Simulation summary

Formula & Space group & Case & Method & Remark & Calculated Eg^dir [eV] & experiment \\
\hline
wurtzite GaSb & P63mc, no. 186 & (11-20) slab, 8.6 Å thick film & GLLB-SC & - & 1.957 & GaSb (P63mc): band gap 0.84 eV (nanostructure, monochromated valence EELS onset) \\
AlGa2In3S3Se3 & Cm, no. 8 & - & PBE0@PBE & - & 2.252 & - \\
rutile O2Sn & P42/mnm, no. 136 & (100) slab, 7.2 Å thick film & HSE & - & 3.151 & bulk O2Sn (P42/mnm): band gap 3.6 eV (300 K, optical) \\
C4GeSn5 & R3m, no. 160 & (11-20) slab, 3.7 Å thick film & GGA-PBEsol & - & 0.751 & - \\
La4N2S3 & Pnnm, no. 58 & (100) slab, 6.8 Å thick film & GGA-PBE & - & 1.977 & - \\
zinc-blende CdS & - & (110) slab, 8.4 Å thick film & LDA & - & 1.463 & bulk CdS (cubic, F-43m): band gap 2.5 eV (direct) \\
RbO & Immm & (100) surface, 12.5 Å film & HSE06@PBE & - & 2.440 & - \\
O6Pb2SnTi & I4/m, no. 87 & (100) slab, 11.4 Å thick film & HSE & - & 3.263 & - \\
LaO4Ta & I-4m2, no. 119 & (100) slab, 4.0 Å thick film & GGA-PBEsol & - & 4.526 & - \\
Zn5S3Te2 & C2 & (100) surface, 4.5 Å film & r²SCAN & - & 2.536 & - \\
CdI2-type HfS2 & - & 2D sheet, 2-layer-thick film & PBE+D3(BJ) & - & 2.006 & - \\
CdS2Zn & - & (11-20)-oriented film, ≈8-Å-thick layer with the outermost S substituted by Te, indices in the ordered crystal's lattice basis & HSE06@PBE & - & 3.122 & - \\
SSeSn2 & Amm2, no. 38 & 2D sheet, 2-layer-thick film & HSE06@PBE & doubtful & 1.279 & - \\
Ge2STe & R3m, no. 160 & (11-20) slab, 4.0 Å thick film & LDA & - & 0.957 & - \\
In4SSe3 & C2/m, no. 12 & - & r2SCAN+D3(BJ) & - & 0.975 & - \\
MgTa2O6 & P42/mnm & (100) surface, 7.1 Å film & HSE06@PBE & - & 5.243 & bulk MgTa2O6 (P42/mnm): band gap 4.28 eV (absorption edge in optical transmission) \\
AlAsInP & R3m, no. 160 & (11-20) slab, 8.2 Å thick film & HSE06@PBE & - & 2.243 & - \\
corundum-type In2O3 & R-3c, no. 167 & - & PBE+D3(BJ) & - & 0.980 & In2O3 (cubic, Ia-3): band gap 2.8 eV \\
AlBN2 & Pmc21, no. 26 & (010) slab, 5.0 Å thick film & PW91 & - & 1.904 & - \\
BN & P-6m2 & sheet, 1 layer & HSE & - & 6.093 & BN (hexagonal layered, P63/mmc): smallest direct gap 6.36 eV (film, 300 K, photocurrent excitation spectroscopy) \\
LaNbO8Si2 & I-4m2, no. 119 & (100) slab, 10.4 Å thick film & WC & - & 2.389 & - \\
1T-SnSe2 & P-3m1 & - & HSE06@PBE & - & 1.489 & smallest direct gap 1.62 eV (CdI2 type, single crystal, 300 K, forbidden direct transitions, optical absorption edge) \\
zinc-blende BeTe & - & - & HSE & - & 4.478 & smallest direct gap 4.1 eV (298 K) \\
Cd3S2Se & P3m1, no. 156 & (11-20) slab, 4.3 Å thick film & revPBE & - & 2.234 & - \\
GaN2Sc & R-3m, no. 166 & (10-10) slab, 5.4 Å thick film & HSE & - & 1.785 & - \\
SnPbS2 & P4/mmm & (110) surface, 8.8 Å film & HSE & - & 0.608 & - \\
Cd2Se2Te3Zn3 & R3m, no. 160 & - & GGA-PBE & - & 0.190 & - \\
low cristobalite (O2Si) & - & (001) slab, 8.8 Å thick film & HSE06@PBE & - & 5.570 & bulk O2Si (P42/mnm): optical gap 8.75 eV (single crystal, 290 K, optical absorption threshold) \\
HfTiO4 & I41md & (110) surface, 9.4 Å film & HSE & - & 4.636 & - \\
tetragonal MgO6Sr2W & - & (100) slab, 11.1 Å thick film & GGA-PBE & - & 1.912 & bulk MgO6Sr2W (I4/m): optical gap 3.6 eV (onset of absorption, approximate) \\
Al2AsSb & R3m & (11-20) surface, 8.5 Å film & GGA-PBE & - & 1.314 & - \\
InSbSeTe2 & R3m & sheet, 2 layers & optB86b-vdW & doubtful: the gap is so narrow that the bands may be crossed or inverted & 0.283 & - \\